Computed values

PuIr2Si2 in P4/nmm, +2.25% uniaxial strain along [110], other dimensions held by PBEsol (remark: not the ground state) -> total magnetic moment per atom 1.01 Bohr magnetons per atom
InCuTiCl6 in P312, +1.5% biaxial strain in the (0001) plane by r²SCAN0 -> calculated Eg 2.30 eV
hexagonal molybdenum gallium carbide Mo2GaC in P-6m2 by PBEsol -> average electron speed at the Fermi level 3.669 10⁵ m/s
hexagonal Ti5Sn3 intermetallic in P6_3/mcm by SevenNet-0 (machine-learned potential) -> volume per atom 19.2 Å³ per atom [observed: volume 19.13 Å³/atom (diffraction)]
HfV2CrN4 in Cmmm, on the lattice of TiV2CrN4 by r2SCAN -> total magnetic moment per atom 0.76 Bohr magnetons per atom
KSbTe2 in R3m, on the lattice of RbSbTe2 by PBE0 -> calculated direct band gap 2.284 eV
hexagonal La3IrNi2Pb3 intermetallic in P-62m, biaxially strained by -1.5% in the (0001) plane by PET-MAD-S 1.6 (machine-learned potential) -> total energy per atom referenced to zero strain 3.930 meV per atom, half-trace of the in-plane stress tensor (compression negative) -1.788 GPa
ordered SnSe0.75Te0.25, nanosheet by PBEsol -> conduction band minimum below the vacuum level 3.51 eV
tetragonal Cr7Ga intermetallic in I4/mmm by MACE-MPA-0 (machine-learned potential) -> elastic constant C44 112.6 GPa, Poisson's ratio (Hill) 0.243, isotropic aggregate VP 6.866 km/s, transverse sound velocity vt of the polycrystalline aggregate 3.999 km/s, elastic-constant Debye temperature TD 574.4 K
trigonal Fe7Pd3 intermetallic in P3m1, same cell size and shape as Fe7Co3 by vdW-DF2 -> calculated Eg 0.00 eV
monoclinic IrMn3Ag2 intermetallic in Pm, biaxially strained by -3% in the (001) plane by CHGNet 0.3.0 (machine-learned potential) -> volume per atom 15.1 Å³ per atom
orthorhombic NiAl3 intermetallic in Pmmm, biaxially strained by -1.6% in the (010) plane by PET-OMAD-S (machine-learned potential) -> total energy per atom referenced to zero strain 4.640 meV per atom, half-trace of the in-plane stress tensor (compression negative) -3.435 GPa
orthorhombic ScLaO2Se in Cmcm, +2.4% [100] uniaxial strain by PBEsol -> total energy per atom referenced to zero strain 4.258 meV per atom, tension-positive uniaxial stress 3.342 GPa
half-Heusler IrNbGe in F-43m by LDA -> formation enthalpy -0.62 eV atom⁻¹
VNO2F6 in Cmmm by HSE06+D3 -> first-shell N bond distance (max.) 1.122 angstrom
monoclinic C6H7NS3 in P2_1/m by LDA -> calculated direct band gap 1.415 eV
HfSnS4 in P-3m1 by HSE06+D3(BJ) -> calculated Eg 1.90 eV
Ba2IrHgN in P4/mmm by BEEF-vdW -> formation enthalpy -0.54 eV atom⁻¹
γ-brass In4Cu9, under 5 GPa by LDA -> N(E) within ~0.4 eV of EF 0.182 states/eV per atom
tetragonal lead molybdenum fluoride PbMoF6 in I4/m by OFR2 (remark: doubtful: it includes the strain energy of another functional's geometry) -> formation enthalpy -2.36 eV atom⁻¹
rhombohedral ordered CaIrSi0.75Ge0.25 in R3 by MACE-MPA-0 (machine-learned potential) -> formation enthalpy -0.74 eV atom⁻¹
Mg2Hg3SeSTe3 in C2221 by TPSSh -> calculated direct band gap 0.898 eV
trigonal ReW3S7Te in P3m1 by r²SCAN+D3(BJ) -> formation enthalpy -0.69 eV atom⁻¹
VWB4 in Pmma by r2SCAN -> N(E) within ~0.4 eV of EF 0.427 states/eV per atom, arithmetic mean of the Voigt and Reuss shear moduli 190.4 GPa, Hill Young's modulus EH 475.9 GPa, Poisson's ratio (Hill) 0.250, isotropic aggregate VP 7.840 km/s, transverse sound velocity vt of the polycrystalline aggregate 4.527 km/s